DFT results

When trigonal Al3NiPt (P3m1) (-0.8% uniaxial strain along [1-100]) is calculated with MACE-MPA-0 (machine-learned potential), the volume is 15.1 Å³/atom.
When cubic Al2V3N (P4132) (on the lattice of V3Ga2N) is calculated with PBE, the density of electronic states g(E) within roughly 0.4 eV on either side of the Fermi level is 0.580 states/eV per atom.
When BeZn3S3Se (P3m1) is calculated with PET-OMat-S (machine-learned potential), the E_f is -0.78 eV/atom.
When orthorhombic GeSi3O8 (Immm) (+3% biaxial strain in the (010) plane) is calculated with PBEsol, the largest Si–ligand distance in the first coordination shell is 1.938 angstrom and the relative change in the (010) interplanar spacing is -0.958 %.
We ran SevenNet-l3i5 (machine-learned potential) on AsTe (Fm-3m) (-1% biaxial strain in the (001) plane) and found that its strain energy is 2.764 meV atom⁻¹ and its half-trace of the in-plane stress tensor (compression negative) is -1.704 GPa.
We ran r2SCAN+rVV10 on AcH2 (Fm-3m) and found that its theoretical bandgap is 0.00 eV.
We ran PBEsol on a two-dimensional (2D) nanosheet of Sb4S3Se3 (+2% biaxial strain in its plane) and found that its strain energy is 3.024 meV atom⁻¹ and its mean in-plane 2D stress (positive = tensile) is 0.342 N/m.
We ran PBEsol on FeCoMnNi (Pmmm) (remark: not the ground state) and found that its density of electronic states g(E) within roughly 0.2 eV on either side of the Fermi level is 1.417 states/eV per atom, its Fermi velocity averaged over the Fermi surface is 2.509 10⁵ m/s, its spin polarization near the Fermi level is 36.89 % and its max. atomic spin moment ms is 1.778 μB.
When monoclinic Ga4AlPAs4 (Cm) is calculated with SevenNet-l3i5+D3(BJ) (machine-learned potential) (remark: without LO-TO splitting), the ω_max(Γ) is 360 cm⁻¹.
When zinc-blende ZnTe (+2.4% biaxial strain in the (001) plane) is calculated with revPBE+D3(BJ), the theoretical min. direct gap is 1.292 eV. In experiments on unstrained ZnTe (F-43m), the band gap is 2.26 eV (bulk).
When tetragonal TiZrHf2O8 (P-42m) is calculated with PBEsol (remark: doubtful), the conduction-band effective mass is 1.94 m_e.
When GaAl4As5 (R3m) (+3.6% biaxial strain in the (0001) plane) is calculated with PET-MAD-S 1.6 (machine-learned potential), the strain energy is 27.14 meV atom⁻¹ and the half-trace of the in-plane stress tensor (compression negative) is 4.994 GPa.
When tetragonal Ni6CoMn (P4/mmm) is calculated with r2SCAN, the density of electronic states g(E) within roughly 0.2 eV on either side of the Fermi level is 0.688 states/eV per atom, the spin polarization near the Fermi level is -56.30 % and the max. atomic spin moment ms is 3.612 μB.
When tetragonal Hf2PbCaO6 (P4mm) is calculated with MACE-MPA-0 (machine-learned potential), the E_f is -3.09 eV/atom.
When tetragonal Al2RuCo (P4/mmm) is calculated with PBEsol, the E_f is -0.62 eV/atom.
When tetragonal Bi4MoFeCa2 (P-4m2) (at 6 GPa) is calculated with PBE, the volume is 24.0 Å³/atom.
We ran PBEsol on Hf2ZrGeO8 (P-4m2) and found that its volume is 10.7 Å³/atom.
When hexagonal CdCaGe (P-62m) is calculated with LDA, the theoretical bandgap is 0.00 eV.
When tetragonal Ni2PdSi3 (P4mm) (+2% uniaxial strain along [100]) is calculated with PBE, the density of electronic states g(E) within roughly 0.4 eV on either side of the Fermi level is 0.275 states/eV per atom.
When tetragonal ZnBe3O4 (I-42m) (+1% biaxial strain in the (001) plane) is calculated with PBEsol, the strain energy is 1.208 meV atom⁻¹ and the half-trace of the in-plane stress tensor (compression negative) is 2.602 GPa.
When a sheet of Re2S3Se (on the lattice of W2S3Se) is calculated with PBEsol, the density of electronic states g(E) within roughly 0.2 eV on either side of the Fermi level is 0.321 states/eV per atom.
When monoclinic NbTaLi2O6 (C2) (-0.5% uniaxial strain along [001]) is calculated with HSE06@PBE, the theoretical bandgap is 5.71 eV.
When orthorhombic ReMoS2Te2 (Imm2) (+2% biaxial strain in the (010) plane) is calculated with PBEsol, the density of electronic states g(E) within roughly 0.4 eV on either side of the Fermi level is 0.405 states/eV per atom, the strain energy is 6.302 meV atom⁻¹ and the half-trace of the in-plane stress tensor (compression negative) is 2.235 GPa.
When cubic lead titanate (Pm-3m) (started as Pmmm) is calculated with HSE06, the theoretical min. direct gap is 2.665 eV.
When cubic TiNi4GeO8 (F-43m) is calculated with r2SCAN, the net spin moment is 0.00 μ_B/atom.
We ran PBEsol on wurtzite CdSe (P63mc) and found that its volume is 28.1 Å³/atom. Experimentally, it has a volume of 28.05 Å³/atom (diffraction).
We ran SevenNet-0 (machine-learned potential) on GaAlBAs3 (P3m1) (+0.8% biaxial strain in the (0001) plane) and found that its volume is 20.2 Å³/atom.
When In3GaPSb3 (Pmm2) (on the lattice of In3GaAsSb3) is calculated with PBEsol, the theoretical bandgap is 0.00 eV.
When monoclinic AlAuRu3B7 (Pm) (+1% biaxial strain in the (001) plane) is calculated with PBEsol (remark: doubtful), the strain energy is 1.992 meV atom⁻¹.
We ran LDA on monoclinic LaYO3 (lanthanum yttrium oxide) (Cm) (+2% biaxial strain in the (001) plane) and found that its volume is 15.0 Å³/atom.
We ran PET-OMAD-S (machine-learned potential) on HgTlAlTe4 (I-4) (remark: without LO-TO splitting) and found that its ω_max(Γ) is 313 cm⁻¹.
We ran Stillinger-Weber (force field) on trigonal ZnCdSSe (P3m1) (+1.2% uniaxial strain along [0001]) and found that its volume is 23.7 Å³/atom.